Calculated properties

## Ag4Pb2Se3S3 in Cm, no. 8, superlattice with a 1 + 1 repeat
MACE-MPA-0 (machine-learned potential) results
mean atomic volume: 27.8 A^3/atom

## FeCo2Ni2 in P4/n, 2 + 2 superlattice
MACE-MPA-0 (machine-learned potential) results
enthalpy of formation: -0.02 eV per atom

## intermetallic TiCo in Pm-3m, no. 221
DFT (PBEsol) results
D(E) averaged from about 0.4 eV below to about 0.4 eV above E_F: 1.158 states/eV per atom
spin polarization P close to the Fermi level: 10.58 %
maximum site-projected spin moment: 0.772 Bohr magnetons

## LaYZn2As2O2 in P4mm, 1 + 1 superlattice
HSE06 hybrid DFT results
onset of the high-absorption region (α ≥ 10/μm): 3.063 eV
reflectance at 589 nm: 28.11 %
refractive index at a wavelength of 589 nm: 3.257
extinction coefficient at 589 nm: 0.041
refractive index at a wavelength of 193 nm: 1.391
extinction coefficient at 193 nm: 2.046

## intermetallic Ba3SrCa4Sn4 in Pm, no. 6
PET-OMat-S (machine-learned potential) results
enthalpy of formation: -0.68 eV per atom

## intermetallic AlGaSnBi2 in P4/nmm, no. 129, superlattice with a 1 + 1 repeat
DFT-LDA results
D(E) averaged from about 0.4 eV below to about 0.4 eV above E_F: 0.530 states/eV per atom

## intermetallic TaPd3 in Pmmn, no. 59
r2SCAN meta-GGA results
D(E) averaged from about 0.4 eV below to about 0.4 eV above E_F: 0.492 states/eV per atom

## cubic Laves phase ZrMn2
rSCAN results
remark: doubtful
mean atomic volume: 14.7 A^3/atom

## strontium magnesium bismuth antimonide (Sr2Mg2BiSb) in I4mm, no. 107, superlattice with a 1 + 1 repeat
PBEsol+D3 results
calculated bandgap energy: 0.00 eV

## Pb2Bi2S5, sheet, two layers, turned 180°, S over S
DFT-LDA results
calculated bandgap energy: 0.84 eV

## Ti2SeS in P-6m2, no. 187, superlattice with a 3 + 3 repeat
HSE06 hybrid DFT results
D(E) averaged from about 0.4 eV below to about 0.4 eV above E_F: 0.385 states/eV per atom

## thulium palladium platinum antimonide (Tm2PdPtSb2) in P-4m2, no. 115, superlattice with a 1 + 1 repeat
DFT (PBEsol) results
magnetic moment per atom: 0.53 Bohr magnetons per atom

## Mg3ZnSe2S2 in Cmm2, no. 35, superlattice with a 1 + 1 repeat
DFT (PBEsol) results
onset of the high-absorption region (α ≥ 10/μm): 3.534 eV
reflectance at 589 nm: 18.59 %
refractive index at a wavelength of 589 nm: 2.516
extinction coefficient at 589 nm: 0.001
refractive index at a wavelength of 193 nm: 2.260
extinction coefficient at 193 nm: 1.663

## calcium magnesium lead phosphide (CaMgPb2P4) in I-4, no. 82, superlattice with a 1 + 1 repeat
DFT (PBEsol) results
enthalpy of formation: -0.12 eV per atom

## rhombohedral BaTiO3 in R3m
PET-OMat-S (machine-learned potential) results
mean atomic volume: 13.6 A^3/atom
measured: volume = 12.84 Å³/atom (diffraction)

## Cu3Au-type MnNi3
HSE06 hybrid DFT results
magnetic moment per atom: 1.44 Bohr magnetons per atom
measured: saturation moment per atom = 1.1 μB (Cu3Au type, 0 K, ordered state)

## intermetallic Y2GaSn2 in Immm, no. 71
DFT (PBEsol) results
D(E) averaged from about 0.4 eV below to about 0.4 eV above E_F: 0.515 states/eV per atom

## intermetallic TaNi in Pmma, no. 51
WC results
D(E) averaged from about 0.4 eV below to about 0.4 eV above E_F: 0.967 states/eV per atom

## L12 Ni3Si
DFT (PBEsol) results
mean atomic volume: 10.4 A^3/atom

## zinc hafnium tin oxide (Zn2HfSnO6) in R3, no. 146, superlattice with a 2 + 2 repeat
DFT (PBEsol) results
mean atomic volume: 11.4 A^3/atom

## intermetallic TiAg3 in Pmmn, no. 59
DFT (PBEsol) results
D(E) averaged from about 0.4 eV below to about 0.4 eV above E_F: 0.712 states/eV per atom

## lead sulfide (PbS2) in Pnnm, no. 58
r2SCANh results
median optical transition energy: 4.833 eV

## Ta2Mo3W3 in Pmmn, 2 + 2 superlattice
DFT (PBEsol) results
θ_D from the mean sound velocity: 373.6 K

## silver aluminum gallium sulfide (Ag2AlGaS4) in I-4, no. 82, superlattice with a 1 + 1 repeat
PBEsol+D3(BJ) results
calculated bandgap energy: 1.41 eV

## intermetallic CoPdMnNi in P3m1, no. 156, superlattice with a 3 + 3 repeat
SevenNet-l3i5 (machine-learned potential) results
B_0: 250 GPa

## Co6AlGa in P4/nmm, 2 + 2 superlattice
DFT (PBEsol) results
D(E) averaged from about 0.4 eV below to about 0.4 eV above E_F: 1.300 states/eV per atom
spin polarization P close to the Fermi level: -61.48 %
maximum site-projected spin moment: 1.579 Bohr magnetons

## TaSi in Pnma
WC results
D(E) averaged from about 0.4 eV below to about 0.4 eV above E_F: 0.536 states/eV per atom

## AgCuAuInBi2 in Pmm2, no. 25, superlattice with a 1 + 1 repeat
PET-OMat-S (machine-learned potential) results
B_0: 60 GPa

## intermetallic HfFeZn4 in F-43m, no. 216
SevenNet-0 (machine-learned potential) results
enthalpy of formation: -0.04 eV per atom

## YGaSiGe in P4/mmm, no. 123, superlattice with a 2 + 2 repeat
r2SCAN meta-GGA results
enthalpy of formation: -0.36 eV per atom

## intermetallic SrZn2Bi2 in I4/mmm, no. 139
DFT (PBEsol) results
D(E) averaged from about 0.4 eV below to about 0.4 eV above E_F: 0.310 states/eV per atom

## rutile NbO2
vdW-DF-cx results
calculated bandgap energy: 0.00 eV
measured: NbO2 (I41/a): band gap = 0.88 eV